How well do first-principles methods describe MgCr2O4 (Cmcm)?

Bulk modulus. Experiment gives 185.4 GPa (with its pressure derivative fixed at 4, by x-ray diffraction under pressure). Calculations give 190 GPa with PBEsol, Reuss's bound at 300 K, on the crystal relaxed again in that, 183 GPa with PBE, 208 GPa with SCAN, 192 GPa with r2SCAN+U, Reuss's bound at 300 K, 220 GPa with LDA, 210 GPa with r2SCANh, 176 GPa with BEEF-vdW, 210 GPa with r2SCAN+rVV10, 171 GPa with revPBE, 197 GPa with revTPSS, 201 GPa with PBEsol, 194 GPa with optB86b-vdW, 205 GPa with r2SCAN and 206 GPa with PBE0.